{"compound": "tetragonal As2Ga4NSb", "space_group": "I-4, tetragonal", "method": "LDA", "C44 [GPa]": 58.93, "ν_H": 0.268, "H_V (empirical estimate) [GPa]": 6.969, "longitudinal wave velocity of the polycrystalline aggregate [km s⁻¹]": 4.991, "transverse elastic wave velocity in the polycrystal [km s⁻¹]": 2.811, "Θ_D (elastic) [K]": 342.7}
{"compound": "cubic BaCoNiO6Sr", "space_group": "F-43m, cubic", "method": "PBEsol", "C44 [GPa]": 102.0, "maximum site-projected spin moment [μB]": 1.826, "ν_H": 0.321, "longitudinal wave velocity of the polycrystalline aggregate [km s⁻¹]": 6.203, "transverse elastic wave velocity in the polycrystal [km s⁻¹]": 3.185, "Θ_D (elastic) [K]": 474.7}
{"compound": "tetragonal Al4Pd5Zn", "space_group": "P4/mmm, tetragonal", "method": "PET-OMat-S (machine-learned potential)", "C44 [GPa]": 75.38, "ν_H": 0.362, "longitudinal wave velocity of the polycrystalline aggregate [km s⁻¹]": 5.030, "transverse elastic wave velocity in the polycrystal [km s⁻¹]": 2.337, "Θ_D (elastic) [K]": 321.1}
{"compound": "V2Ir3Al", "space_group": "P4/mmm", "method": "SevenNet-l3i5 (machine-learned potential)", "C44 [GPa]": 79.60, "ν_H": 0.361, "longitudinal wave velocity of the polycrystalline aggregate [km s⁻¹]": 4.846, "transverse elastic wave velocity in the polycrystal [km s⁻¹]": 2.257, "Θ_D (elastic) [K]": 314.1}
{"compound": "tetragonal AgLaMoO8W", "space_group": "I-4, tetragonal", "method": "PBEsol", "C44 [GPa]": 15.73, "maximum phonon frequency at Γ (simulation cell) [cm^-1]": 906.8, "LaAgMo2O8–LaAgW2O8 mixing energy (I-4 endmembers as reference) [meV/atom]": -1.213, "ν_H": 0.371, "longitudinal wave velocity of the polycrystalline aggregate [km s⁻¹]": 4.087, "transverse elastic wave velocity in the polycrystal [km s⁻¹]": 1.851}
{"compound": "TiRuO3", "space_group": "R-3", "method": "MACE-MPA-0 (machine-learned potential)", "remark": "doubtful: it relaxed to a cell whose proportions differ from the given one's by over 8%", "C44 [GPa]": 55.32, "ν_H": 0.414, "longitudinal wave velocity of the polycrystalline aggregate [km s⁻¹]": 6.238, "transverse elastic wave velocity in the polycrystal [km s⁻¹]": 2.393, "Θ_D (elastic) [K]": 367.1}
{"compound": "Cs2CaMgSb2", "space_group": "P-4m2", "method": "PET-MAD-S 1.6 (machine-learned potential)", "C44 [GPa]": 8.89, "ν_H": 0.239, "longitudinal wave velocity of the polycrystalline aggregate [km s⁻¹]": 2.946, "transverse elastic wave velocity in the polycrystal [km s⁻¹]": 1.725, "Θ_D (elastic) [K]": 166.8}
{"compound": "tetragonal NbNi2Si2", "space_group": "P4/mbm, tetragonal", "method": "PET-OMat-S (machine-learned potential)", "C44 [GPa]": 43.28, "ν_H": 0.324, "longitudinal wave velocity of the polycrystalline aggregate [km s⁻¹]": 6.364, "transverse elastic wave velocity in the polycrystal [km s⁻¹]": 3.245, "Θ_D (elastic) [K]": 464.2}
{"compound": "rutile SnO2", "space_group": "P42/mnm", "method": "r²SCAN", "C44 [GPa]": 99.02, "ν_H": 0.296, "longitudinal wave velocity of the polycrystalline aggregate [km s⁻¹]": 7.019, "transverse elastic wave velocity in the polycrystal [km s⁻¹]": 3.779, "Θ_D (elastic) [K]": 546.4, "observed": "C44 103.7 GPa (single crystal), Poisson's ratio 0.29 (single crystal, Voigt-Reuss-Hill average of ultrasonic elastic constants), longitudinal speed of sound 7.02 km/s (rutile), transverse speed of sound 3.4 km/s (cassiterite), Debye temperature 570 K"}
{"compound": "Lu2InS", "space_group": "R-3m", "method": "PET-OMat-S (machine-learned potential)", "C44 [GPa]": 51.16, "ν_H": 0.273, "longitudinal wave velocity of the polycrystalline aggregate [km s⁻¹]": 3.747, "transverse elastic wave velocity in the polycrystal [km s⁻¹]": 2.092, "Θ_D (elastic) [K]": 242.7}
{"compound": "tetragonal Ca4GaSn", "space_group": "P4/mmm, tetragonal", "method": "PET-MAD-S 1.6 (machine-learned potential)", "C44 [GPa]": 11.80, "ν_H": 0.269, "longitudinal wave velocity of the polycrystalline aggregate [km s⁻¹]": 4.160, "transverse elastic wave velocity in the polycrystal [km s⁻¹]": 2.339, "Θ_D (elastic) [K]": 237.2}
{"compound": "Ga4AlAsP4", "space_group": "R3m", "method": "PET-OMAD-S (machine-learned potential)", "C44 [GPa]": 37.99, "ν_H": 0.262, "H_V (empirical estimate) [GPa]": 6.516, "longitudinal wave velocity of the polycrystalline aggregate [km s⁻¹]": 5.742, "transverse elastic wave velocity in the polycrystal [km s⁻¹]": 3.263, "Θ_D (elastic) [K]": 393.5}